| Formula | Space group | System | lab value | Theory | Remark | Result |
|---|---|---|---|---|---|---|
| GaBNSb | P3m1 | - | - | MACE-MPA-0 (machine-learned potential) | - | volume 15.9 Å3/atom |
| HfSiC2 | R3m | - | - | r2SCAN | doubtful | electron band mass 0.64 mₑ |
| H2TaNbO6 | R3 | - | - | revPBE | doubtful: it includes the strain energy of another functional's geometry | enthalpy of formation -1.90 eV/atom |
| TiWO5 | Pmn21 | - | - | PBEsol | - | calculated VBM–CBM gap 0.97 eV |
| tetragonal TiPbO3 | - | - | - | PBE+U | - | calculated VBM–CBM gap 2.32 eV |
| HfSrN2 | P4/nmm | under 20 GPa | - | r2SCAN | - | hole effective mass (harmonic mean over directions) 0.520 mₑ |
| MgCu2TiTe4 | I-4 | - | - | PBE | - | calculated VBM–CBM gap 0.54 eV |
| Ga3Ni2 | P-3m1 | - | volume = 13.89 Å³/atom (diffraction) | PET-OMAD-S (machine-learned potential) | - | volume 13.5 Å3/atom |
| orthorhombic GeS | - | uniaxial [001] strain of -1% | unstrained GeS (orthorhombic layered, Pnma): hole mass = 2.44 m_e (along c, 77 K, ARPES) | rev-vdW-DF2 | doubtful: the k-points may have missed a band edge, or a crossing of bands | hole effective mass (harmonic mean over directions) 0.469 mₑ |
| MoVSn2Se8 | Pm | +1.6% biaxial strain in the (001) plane | - | rev-vdW-DF2 | - | largest V–ligand distance in the first coordination shell 2.611 Å; relative change in the (001) interplanar spacing -2.083 % |
| rock-salt TiN | Fm-3m | -4.5% biaxial (001) strain at constant perpendicular cell length | - | LDA | - | average nearest-neighbor distance ⟨dNN⟩ 1.995 Å; shortest center-to-vertex distance in the N coordination polyhedron 1.995 Å; largest N–ligand distance in the first coordination shell 2.089 Å |
| ordered GaSe0.5S0.5 | - | 2D sheet | - | PBE+D3(BJ) | doubtful | ionisation energy 5.88 eV |
| Co6TaTi | P4/mmm | - | - | PBE | - | electronic density of states near the Fermi level (within about 0.2 eV) 1.129 states/eV per atom; spin polarization around the Fermi energy -59.42 %; max. atomic spin moment ms 1.064 μ_B |
| zinc-blende ZnS | F-43m | -0.5% biaxial strain in the (001) plane | unstrained ZnS (zinc blende, F-43m): band gap = 3.7 eV | HSE06@PBE | - | calculated min. direct gap 3.418 eV |
| AlB3N4 | P-6m2 | - | - | LDA | - | enthalpy of formation -1.04 eV/atom |
| alpha-Si3N4 | P31c | uniaxial [11-20] strain of -0.8% | - | PBE | - | strain energy 0.759 meV atom⁻¹; uniaxial stress (+ tensile, − compressive) -2.696 GPa |